Simulation summary

Ga1 In1 Lu2 O6 in P-3m1
functional: DFT-LDA
volume: 13 Å³ per atom

cubic Sb2Pb2O7, +1% uniaxial strain parallel to [110]
functional: GGA-PBE
density: 7.944 g/cm³
mean distance to the nearest neighbour: 2.132 Å
shortest distance from Pb to its first shell of neighbours: 2.285 Å
longest distance from Pb to its first shell of neighbours: 2.429 Å
mean transverse strain: -0.204 %

Si4 Ta1 W1 in C2/m, +2.4% equibiaxial strain in (010)
functional: CHGNet 0.3.0 (machine-learned potential)
volume: 14 Å³ per atom

Cs3Cl2Br in Immm, -3.6% uniaxial strain along [100]
functional: r²SCAN
remark: doubtful
hole mass (harmonic mean over directions): 1.645 m_e

Hg in R-3m
functional: GGA-PBE
remark: doubtful
volume: 30 Å³ per atom
measured: Hg (P21/c): volume 45.13 Å³/atom (diffraction)

Sr2BN2Cl in R-3m, on the lattice of Sr2BN2Br
functional: GGA-PBEsol
static permittivity: 9

Mo3 Ta2 W2 in C2/m
functional: r²SCAN
volume: 16 Å³ per atom

KSc2AgO4 in C2/m, +1.5% uniaxial strain along [100]
functional: GGA-PBEsol
calculated band gap: 2.4 eV

GaAl2BN4 in Pm
functional: DFT-LDA
mean electron mass: 0.38 electron masses

O6 Si2 Ti1 in C2, -2% uniaxial strain parallel to [010]
functional: r²SCAN
hole mass (harmonic mean over directions): 2.754 m_e
energy relative to the unstrained cell: 1.450 meV/atom
uniaxial stress, positive in tension: -1.154 GPa

O6 Sr2 Ta1 Ti1 in P4/mmm, +3% uniaxial strain parallel to [100]
functional: GGA-PBE
lattice constant c: 7.984 Å
density: 6.311 g/cm³
mean distance to the nearest neighbour: 2.151 Å
shortest distance from Sr to its first shell of neighbours: 2.712 Å
longest distance from Sr to its first shell of neighbours: 2.984 Å
mean transverse strain: -0.594 %

L10 NiPt in P4/mmm
functional: CHGNet 0.3.0 (machine-learned potential)
remark: without LO-TO splitting
top optical phonon: 192 cm⁻¹

Hf1 Ta1 Te4, two-dimensional (2D) nanosheet, strained +3% along both in-plane axes
functional: GGA-PBEsol
density of states within about 0.2 eV of the Fermi level: 0.531 states/eV per atom

Al2 N5 Sc3 in R-3m, biaxially strained by -4.5% in the (0001) plane, cell otherwise fixed
functional: r²SCAN
calculated smallest direct gap: 1.329 eV

CaB2PtO6 in R-3, +1.5% biaxial strain in the (10-10) plane, other dimensions held
functional: PW91
remark: doubtful
mean electron mass: 2.94 electron masses

Ge1 Si1 Ta1 Ti1 in Pmm2, uniaxial [010] strain of +2%, laterally clamped
functional: r²SCAN
density of states within about 0.2 eV of the Fermi level: 0.494 states/eV per atom
energy relative to the unstrained cell: 4.630 meV/atom
uniaxial stress, positive in tension: 4.841 GPa

Ge1 Li2 O6 Te1 in R3, biaxially strained by -1.5% in the (11-20) plane, cell otherwise fixed
functional: PET-OMat-S (machine-learned potential)
energy relative to the unstrained cell: 5.089 meV/atom
mean in-plane stress, positive in tension: -5.790 GPa

CoCu2Al2 in Imm2
functional: MACE-MPA-0 (machine-learned potential)
lowest optical phonon at the zone centre (negative if imaginary): 109.7 cm⁻¹

Mg1 N2 Si1 in R3m
functional: GGA-PBEsol
density: 3.076 g/cm³
mean distance to the nearest neighbour: 1.785 Å
lattice constant a: 3.075 Å
lattice constant c: 15.90 Å
mean distance from the Mg site to its 4 nearest neighbours: 2.007 Å
measured: Mg1 N2 Si1 (Pna21): density 3.12 g/cm³ (X-ray density, X-ray powder diffraction)

Cl1 Ge2 N1 in Pmn21
functional: GLLB-SC
mean electron mass: 0.41 electron masses

Co1 Fe2 Mn1 in R3m, with the lattice vectors of Fe2CoPt
functional: DFT-LDA
net moment: 2.3 μB per atom

Ag1 Cu2 I3 in I-4m2
functional: RPBE+D3(BJ)
calculated band gap: 1.2 eV

Cs1 H4 Li1 O5 S1 in Cm
functional: HSE06@PBE
calculated smallest direct gap: 6.229 eV

K5 Na1 Se3 in P-62m
functional: HSE
calculated smallest direct gap: 2.050 eV

V5P4Br4 in Cm
functional: GGA-PBE
volume: 19 Å³ per atom

S3 Se5 Sn4 in Cm, Cm site ordering, fraction of unlike pairs = 58%
functional: PET-MAD-S 1.6+D3(BJ) (machine-learned potential)
energy of formation: -0.5 eV per atom

Ba2 Hf1 O6 Zr1 in Fm-3m
functional: GW (G0W0@PBE)
calculated smallest direct gap: 4.800 eV

S1 Se7 Sn4 in C2
functional: r²SCAN
mean electron mass: 0.28 electron masses

Al2 Co8 Nb1 Ti1 in R3m
functional: GGA-PBEsol
energy of formation: -0.2 eV per atom

InAlN2 in P3m1
functional: PET-OMAD-S (machine-learned potential)
remark: without LO-TO splitting
top optical phonon: 702 cm⁻¹

Cd1 O2 Sn1 in P4mm
functional: rev-vdW-DF2
hole mass (harmonic mean over directions): 0.726 m_e

Bi1 Sb1 Se3, two-dimensional (2D) nanosheet
functional: HSE
calculated smallest direct gap: 1.497 eV